Simulation summary

Calculations on B replacing Si (B$_{Si}$) (site 1 of 4) in trigonal WMoSi$_{4}$C$_{6}$ in P3m1 (on 1 of 16 sublattice sites) with HSE (remark: doubtful: it includes the strain energy of another functional's geometry) yield a substitution energy of 1.7 eV. Calculations on a (1 0 0)-oriented tetragonal Y$_{3}$Ge$_{2}$ surface in P4/mbm (film 11.3 angstroms in thickness) with GAM (remark: doubtful: it includes the strain energy of another functional's geometry) yield a surface energy of 1.4 J/m². Calculations on a neutral vacancy on the In sublattice (V$_{In}$) (site 2 of 3) in monoclinic In$_{6}$NPAs$_{4}$ in C2 (36-atom supercell, referenced to the pure elements) with BEEF-vdW (remark: doubtful: it includes the strain energy of another functional's geometry) yield a defect formation energy of 2.6 eV. Calculations on Se replacing N (Se$_{N}$) (next to 2 Ti and 2 Zr) in orthorhombic ZrTi$_{2}$N$_{4}$ in Cmcm (on 1 of 24 sublattice sites) with r²SCAN yield a substitution energy of 2.3 eV. With GGA-PBEsol, we obtain for a (1 0 0)-oriented monoclinic Rh$_{4}$NiZn surface in C2/m (film 13.0 angstroms in thickness) a work function of 5.2 eV. Calculations on a (1 0 0)-oriented monoclinic V$_{5}$Ru$_{2}$ surface in C2/m (film 13.9 angstroms in thickness) with GGA-PBEsol yield a work function of 4.0 eV. With GGA-PBEsol, we obtain for a (1 1 0)-oriented monoclinic TiPt$_{2}$CuAl$_{2}$ surface in P2/m (film 7.5 angstroms in thickness) a density of states within about 0.2 eV of the Fermi level of 0.688 states/eV per atom. Calculations on H substituting for O (site 1 of 3) in Bi2SO6 in C2/c (4.17% H) with r²SCAN yield a lattice constant a of 14.49 Å, a lattice constant b of 4.232 Å, a lattice constant c of 8.180 Å, a mean distance from the doped site to its nearest neighbour of 1.354 Å and a change in volume per atom of 2.228 %. Calculations on tetragonal TaNb$_{5}$W$_{2}$ in I4/mmm with GGA-PBEsol yield a volume of 17 Å³ per atom. With evGW@r2SCAN, we obtain for tetragonal InGaPAs in P-4m2 a computed widest gap near the Fermi level of 1.205 eV and a computed gap between filled and empty levels of 1.205 eV. With SOGGA, we obtain for Al replacing Ta (Al$_{Ta}$) in rhombohedral Ba$_{2}$BiTaO$_{6}$ (on 1 of 4 sublattice sites) a computed widest gap near the Fermi level of 1.448 eV and a computed gap between filled and empty levels of 0.080 eV. In experiments on Ba2BiTaO6 (R-3), the band gap is 3.2 eV (film, 40 nm, optical absorption). Calculations on C replacing N (C$_{N}$) (site 5 of 8) in trigonal WMo$_{2}$CrN$_{4}$ in P3m1 (C doping level: 12.5%) with HISS (remark: doubtful: the average over energy may be far from the value at the Fermi level itself, and can even change the other way) yield a density of states within about 0.4 eV of the Fermi level of 0.244 states/eV per atom.